Computed values

tetragonal SnCd<sub>4</sub>SeTe<sub>4</sub> (#139), keeping the SnGe<sub>4</sub>SeTe<sub>4</sub> lattice
functional: HSE06
computed band-gap energy: 0.00 eV

cubic ScAl<sub>3</sub>N<sub>4</sub> (#215)
functional: HSE06
computed band-gap energy: 4.47 eV

orthorhombic Ag<sub>2</sub>ZnSnS<sub>4</sub> (#39)
functional: WC
remark: doubtful: the gap is so narrow that the bands may be crossed or inverted
computed band-gap energy: 0.13 eV

BiSb3Se3 (R-3m), on the lattice of BiSb3Te3
functional: HISS
computed band-gap energy: 0.00 eV

monoclinic C<sub>7</sub>H<sub>3</sub>F<sub>2</sub>N (#11)
functional: LDA
computed band-gap energy: 3.33 eV

spinel CdIn<sub>2</sub>O<sub>4</sub>, under 4 GPa
functional: PBEsol
computed band-gap energy: 1.05 eV

orthorhombic Fe<sub>6</sub>In<sub>2</sub>SnPb<sub>3</sub> (#44), under 9 GPa
functional: HSE12
remark: not the ground state
computed band-gap energy: 0.00 eV

orthorhombic Nb<sub>6</sub>AgPd<sub>3</sub> (#38)
functional: HSEsol+SOC
computed band-gap energy: 0.00 eV

orthorhombic Rb<sub>2</sub>PbTe<sub>2</sub> (#72), (001) plane strained biaxially by +1.5%, remaining dimensions unchanged
functional: HSE06
computed band-gap energy: 1.92 eV

trigonal Ba<sub>3</sub>SrZn<sub>3</sub>H<sub>14</sub> (#157)
functional: HSE12s
computed band-gap energy: 2.06 eV

trigonal Sn<sub>4</sub>Se<sub>5</sub>Te<sub>3</sub> (#156)
functional: HSE06
computed band-gap energy: 0.00 eV

orthorhombic C<sub>3</sub>H<sub>20</sub>N<sub>4</sub>S<sub>10</sub> (#42), under 1.5 GPa
functional: PBE0
computed band-gap energy: 3.19 eV

orthorhombic Y<sub>2</sub>ScInN<sub>4</sub> (#25)
functional: PBEsol
computed band-gap energy: 0.72 eV

MgZn2O3 (P3m1)
functional: evGW0@r2SCAN
computed band-gap energy: 3.47 eV
observed: MgZn2O3 (alloy, P63mc): band gap 3.99 eV (film, optical transmission)

monoclinic CuOF (#12)
functional: HSE12s
computed band-gap energy: 0.00 eV

SiBi4Se7 (P-3m1)
functional: LDA
computed band-gap energy: 0.00 eV

orthorhombic V<sub>2</sub>Pt<sub>3</sub> (#71), under 4.5 GPa
functional: BEEF-vdW
computed band-gap energy: 0.00 eV

monoclinic Pd<sub>4</sub>AuCuSn<sub>4</sub> (#6), +1.2% uniaxial strain parallel to [010]
functional: PBEsol
computed band-gap energy: 0.00 eV

cubic CaMgPt<sub>4</sub> (#216), keeping the CaMgNi<sub>4</sub> lattice
functional: r2SCAN-L
computed band-gap energy: 0.00 eV

V5Ru2Fe (I4/mmm), -2% uniaxial strain along [001]
functional: PBEsol
computed band-gap energy: 0.00 eV

orthorhombic Pd<sub>7</sub>PbSb<sub>2</sub> (#69), keeping the Pd<sub>7</sub>PbAs<sub>2</sub> lattice
functional: AM05
computed band-gap energy: 0.00 eV

monoclinic VReSe<sub>3</sub>Te (#6), (001) plane strained biaxially by -3%, remaining dimensions unchanged
functional: vdW-DF
computed band-gap energy: 0.00 eV

monoclinic Rb<sub>2</sub>KI<sub>3</sub>Br<sub>6</sub> (#12)
functional: HSE06
computed band-gap energy: 2.90 eV

cubic La<sub>3</sub>Cu<sub>4</sub>Ga<sub>4</sub> (#217)
functional: LDA
computed band-gap energy: 0.00 eV